DFT results

Q: What does LDA give for TaMoS3Se in P3m1, no. 156?
A: The V/N is 18.2 A^3/atom.

Q: What does PET-MAD-S 1.6 (machine-learned potential) give for TiMo in R-3m, no. 166 (remark: doubtful: it relaxed to a cell whose proportions differ from the given one's by over 8%)?
A: The V/N is 16.3 A^3/atom.

Task: estimate the LDA result for NiAgCu2 in P2, no. 3 ((001)-plane biaxial strain: +4.5%).
Answer: V/N 12.8 A^3/atom

Task: estimate the PET-OMat-S (machine-learned potential) result for Cs2CuO2 in I4/mmm, no. 139.
Answer: V/N 27.0 A^3/atom
Experiment gives it a volume of 23.03 Å³/atom (diffraction).

Q: What does MACE-MPA-0 (machine-learned potential) give for CuInSnO4 in Pmc21, no. 26 (at 7.5 GPa)?
A: The V/N is 11.7 A^3/atom.

Task: estimate the PET-OMat-S (machine-learned potential) result for NiTa2O6 in P-1, no. 2 ((001)-plane biaxial strain: +2%).
Answer: V/N 13.3 A^3/atom
Experimentally, unstrained NiTa2O6 (P42/mnm) has a volume of 11.33 Å³/atom (diffraction).

Q: What does PBEsol give for SnGe2 in C2/m, no. 12?
A: The V/N is 26.5 A^3/atom.

Task: estimate the PBEsol result for B20 MnGe ((001)-plane biaxial strain: +0.75%).
Answer: V/N 13.0 A^3/atom

Task: estimate the PBE result for LiCaCu4 in Cmmm, no. 65 ((100)-plane biaxial strain: +1.5%).
Answer: V/N 16.5 A^3/atom

Task: estimate the PBE+D3(BJ) result for WMoS4 in R3m (+1% uniaxial strain along [11-20]).
Answer: V/N 17.4 A^3/atom

Task: estimate the LDA result for YInN2 in R-3m.
Answer: V/N 13.0 A^3/atom

Task: estimate the PBE result for BaCaV2O6 in P4/mmm, no. 123 (FM).
Answer: V/N 11.7 A^3/atom